Calculated properties

Within PBE, orthorhombic zinc germanium dinitride in Pna2$_1$ (biaxial ε$_∥$ = -2%, (001) plane) is found to have an a of 5.400 Å, a b of 6.366 Å, a lattice parameter c of 5.298 Å, a ρ$_{calc}$ of 6.054 g/cc, an avg. NN distance r$_{NN}$ of 1.900 Å and a minimum distance from Zn to its nearest neighbors of 2.021 Å. Experiment gives ZnGeN2 (Pna21) a = 5.467, b = 6.446, c = 5.191 Å (powder XRD, on the paper's own axes).
SnSi7 in Amm2 (+2% biaxial strain in the (001) plane, other dimensions held) was studied in GFN1-xTB (tight binding) (remark: without LO-TO splitting), where its maximum zone-center phonon frequency (no LO-TO splitting) equals 429 cm⁻¹.
ordered CdS$_{0.5}$Se$_{0.5}$ in Cm was studied in PET-OMAD-S (machine-learned potential), where its atomic volume equals 26.4 A^3/atom.
tin zinc oxide (Sn$_3$ZnO$_4$) in C2/m was studied in LDA, where its atomic volume equals 15.9 A^3/atom.
Cs4SnS4 in P-43m was studied in r²SCAN, where its calculated E$_g$^dir equals 2.633 eV.
Within PBE, wurtzite aluminum monophosphide in P6$_3$mc (uniaxially strained by +2% along [1$\bar{1}$00]) is found to have an atomic volume of 21.1 A^3/atom.
Within PBE, scandium tantalum palladium germanide (ScTaPd$_2$Ge$_2$) in R3m is found to have a ρ$_{calc}$ of 8.640 g/cc, an avg. NN distance r$_{NN}$ of 2.595 Å, an a of 4.290 Å, a lattice parameter c of 21.13 Å and a mean first-shell distance at the Ge site of 2.808 Å.
NbMo$_2$ intermetallic in P$\bar{3}$m1 was studied in r²SCAN, where its density of states N(E) averaged over approximately E$_F$ ± 0.2 eV equals 0.510 states/eV per atom.
Within r²SCAN, Al$_2$GaPAs$_2$ in P3m1 (uniaxially strained by +0.75% along [0001]) is found to have a calculated energy gap of 1.63 eV.
h-BN in P63/mmc (+3.38% shear strain between [11-20] and [1-100]) was studied in rev-vdW-DF2, where its strain energy equals 10.87 meV/atom and its shear stress equals 11.56 GPa.
1T-hafnium(IV) selenide was studied in LDA, where its single-crystal elastic constant C33 equals 51.63 GPa, its single-crystal elastic constant C44 equals 15.04 GPa and its polycrystalline Poisson's ratio ν (Hill average) equals 0.205.
Within EAM (force field), Co$_2$PtNi$_2$ intermetallic in R$\bar{3}$m (biaxial ε$_∥$ = -0.8%, (0001) plane) is found to have a strain energy of 1.498 meV/atom and an average in-plane stress (tensile positive) of -2.635 GPa.